Simulation summary

| Crystal | Symmetry | System | Functional | Remark | Result | experiment |
|---|---|---|---|---|---|---|
| ordered Sb2Se2.5S0.5 | No. 31 | 2D sheet, 1L | MACE-MPA-0+D3(BJ) (machine-learned potential) | - | cleavage energy Ecl 0.5 J/m^2 | - |
| ordered Mg0.5Cd0.5Se(11-20) surface | No. 160 | 10.8-Å-thick slab | r2SCAN meta-GGA | - | VBM depth below vacuum 6.2 eV | - |
| ordered Zr0.5Ti0.5S3 | - | 2D sheet | DFT-LDA | doubtful: it includes the strain energy of another functional's geometry | E_mix (reference: TiS3 and ZrS3 sheets of the same type) 18.18 meV/atom | - |
| NbO4Ti(100) surface | No. 119 | 7.9-Å-thick slab | DFT (PBE) | - | ⟨dNN⟩ 1.892 Å; vertical distance between the film's topmost and bottommost nuclei 6.252 Å; smallest interatomic separation 1.807 Å | - |
| NaTl-type LiZn | - | - | DFT-LDA | - | atomic volume 13 Å³ per atom | volume 15.14 Å³/atom (diffraction) |
| ScP | - | (001) film, about 11 Å thick, with Ti for the outermost Sc | DFT (PBE) | - | work function Φ 4.2 eV | - |
| MoSTe | P-3m1 | Se substituting for S, 1 in 8 | DFT-LDA | - | theoretical gap between the highest occupied and lowest unoccupied levels 0.000 eV | - |
| hafnium dioxide | No. 137 | - | DFT (PBE) | doubtful: it includes the strain energy of another functional's geometry | E_f -3.5 eV/atom | HfO2 (phase not stated): formation enthalpy -1120 kJ/mol, or -3.87 eV/atom (298 K) |
| alpha-quartz GeO2 | P3221 | (0001) surface, 9.6 Å film | PBE+D3(BJ) | - | VBM depth below vacuum 8.3 eV | - |
| monoclinic indium(II) selenide | - | - | MACE-MPA-0+D3(BJ) (machine-learned potential) | - | E_f -0.5 eV/atom | InSe (phase not stated): formation enthalpy -28.2 kcal/mol (298 K, combustion calorimetry) |
| TaNbN2 | Pmm2 | (010) surface, 10.3 Å film | DFT (PBEsol) | - | specific surface energy 3.3 J/m^2 | - |
| ordered Si0.5Ge0.25Sn0.25 | No. 156 | neutral Si-on-Sn antisite, 36-atom cell, chemical potentials of the pure elements | PET-OMat-S (machine-learned potential) | - | E_f -0.3 eV | - |
| C4Si2TaTi | No. 156 | Al atom occupying a Si lattice site (site 1 of 2), 25% Al doping | DFT (PBE) | - | DOS within ~0.4 eV of EF 0.288 states/eV per atom | - |
| In3SSe2 | No. 8 | - | PBE+D3(BJ) | - | E_f -0.5 eV/atom | - |
| rhombohedral graphite (carbon) | - | 2D sheet, 1L | r2SCAN+rVV10 | - | cleavage energy Ecl 0.4 J/m^2 | - |
| Al2AsInP2 | No. 156 | - | DFT (PBEsol) | - | hole conductivity effective mass (directional harmonic mean) 0.250 m_0; arithmetic mean of the Voigt and Reuss shear moduli 38.59 GPa; Young's modulus (Voigt–Reuss–Hill average) 98.85 GPa; elastic modulus C11 133.8 GPa; elastic modulus C12 49.51 GPa | - |